Computed values

Compound & Symmetry & Case & Method & Remark & Result & experiment \\
\hline
tetragonal FeYAsS & P4/nmm & nonmagnetic calculation & PBE & - & volume 18.1 Å³ per atom & - \\
NaBiTi2O6 & Cmm2 & at 4 GPa & SevenNet-0+D3(BJ) (machine-learned potential) & - & enthalpy relative to the P4mm structure 0.000 meV/atom & - \\
cubic InFeO$_3$ & Pm$\bar{3}$m & - & PBE+U & - & magnetic moment 0.88 μB per atom & - \\
cubic ZrH$_2$ & - & - & PBEsol & - & density of states within about 0.2 eV of the Fermi level 0.457 states/eV per atom; mean Fermi velocity 2.612 10⁵ m/s & - \\
chalcopyrite-type ZnGeP$_2$ & - & - & HSE06@PBE & - & calculated band gap 1.87 eV & band gap 2.1 eV (chalcopyrite) \\
L12 MnPt$_3$ & - & - & AM05 & - & magnetic moment 1.04 μB per atom & saturation moment per atom 1.01 μB (Cu3Au type, 0 K, ordered state) \\
Ge8SSe4Te3 & Pm & +4.5% uniaxial strain along [010], other dimensions held & rVV10 & - & calculated band gap 0.63 eV & - \\
orthorhombic NbTiSiGe & Pmmm & - & RPBE & - & calculated band gap 0.00 eV & - \\
tetragonal LuSH & P4/nmm & - & SevenNet-0 (machine-learned potential) & - & shear modulus (Hill average) 41.33 GPa; Young's modulus (Hill average) 107.5 GPa; elastic constant C11 173.4 GPa; elastic constant C12 71.72 GPa; elastic constant C13 60.64 GPa; elastic constant C33 103.8 GPa & - \\
monoclinic Co$_3$Cu$_2$ & C2/m & +0.8% biaxial strain parallel to (100) & PBE & - & magnetic moment 0.97 μB per atom & - \\
trigonal CdCl$_2$ & P$\bar{3}$m1 & - & PBE+D3(BJ) & - & volume 24.9 Å³ per atom & CdCl2 (R-3m): volume 24.94 Å³/atom (diffraction) \\
PbO & - & ultrathin sheet, keeping the SnO lattice & r2SCAN & doubtful & ionization energy 5.15 eV & - \\
tetragonal Zr$_2$Nb$_3$C$_2$N$_3$ & I4mm & - & MACE-MPA-0 (machine-learned potential) & - & volume 11.7 Å³ per atom & - \\
NaLiS2 & P3m1 & - & PBE & doubtful: it includes the strain energy of another functional's geometry & formation energy -0.85 eV per atom & - \\
rhombohedral Mg$_3$InGaO$_6$ & R3m & - & PBE & doubtful: it includes the strain energy of another functional's geometry & formation energy -2.22 eV per atom & - \\
Ge2BiSb3Se8 & Cm & - & rev-vdW-DF2 & - & formation energy -0.27 eV per atom & - \\
double perovskite La$_2$MnIrO$_6$ & - & - & PBE+U & - & magnetic moment 0.40 μB per atom & - \\
orthorhombic Mg$_2$Cd$_3$ZnTe$_6$ & C222 & -0.5% strain applied along the [100] axis & revPBE & - & calculated band gap 1.38 eV & - \\
PbSc2TiO6 & R32 & at 6 GPa & rVV10 & - & volume 12.5 Å³ per atom & - \\
CuPt-ordered InP$_{0.5}$As$_{0.5}$ & - & -1% strain applied along the [0001] axis & PET-MAD-S 1.6+D3(BJ) (machine-learned potential) & - & volume 26.5 Å³ per atom & - \\
TiSi2NbC4 & P3m1 & -2.4% biaxial strain in the (0001) plane, other dimensions held & PBEsol & - & mean distance to the nearest neighbour 1.909 Å; shortest distance from Nb to its first shell of neighbours 2.023 Å; longest distance from Nb to its first shell of neighbours 2.117 Å & - \\
monoclinic Cu$_2$CdSnO$_4$ & C2/m & - & PBEsol & - & formation energy -1.08 eV per atom & - \\
Si-I & - & - & B3PW91 & - & calculated smallest direct gap 3.736 eV & smallest direct gap 3.34 eV (at zone centre) \\
cubic Sc$_2$O$_3$ & - & - & rigid-ion Morse (force field) & - & volume 12.0 Å³ per atom & volume 11.96 Å³/atom (diffraction) \\
vacancy-ordered double perovskite Rb$_2$PtBr$_6$ & - & - & PBE & - & density 4.520 g/cm³; mean distance to the nearest neighbour 2.794 Å; lattice constant a 10.75 Å; mean distance from the Pt site to its 6 nearest neighbours 2.505 Å & a = 10.41 Å (K2PtCl6 type, cubic, X-ray powder diffraction) \\
As & - & ultrathin sheet & PBEsol & - & mean in-plane Young's modulus of the sheet 35.53 N/m & - \\
monoclinic Hf$_2$N$_2$O & C2/c & -3% biaxial strain parallel to (001) & rSCAN & doubtful & hole mass (harmonic mean over directions) 0.733 m_e & - \\
Ga4NPAs2 & Ama2 & - & PET-OMAD-S+D3(BJ) (machine-learned potential) & - & energy relative to the I-4 order 3.357 meV/atom & - \\
cubic Sr$_2$TiPbO$_6$ & Fm$\bar{3}$m & - & PBEsol & - & volume 13.4 Å³ per atom & - \\
rhombohedral ordered Rb$_2$S$_{0.5}$Te$_{0.5}$ & R$\bar{3}$m & - & r2SCAN & - & formation energy -1.20 eV per atom & - \\
AlB2-type ThAl$_2$ & - & - & LDA+SOC & - & elastic Debye temperature 351.6 K & - \\
cubic YAg$_4$In & F$\bar{4}$3m & -1% biaxial strain parallel to (001) & vdW-DF & doubtful & density of states within about 0.2 eV of the Fermi level 0.079 states/eV per atom & - \\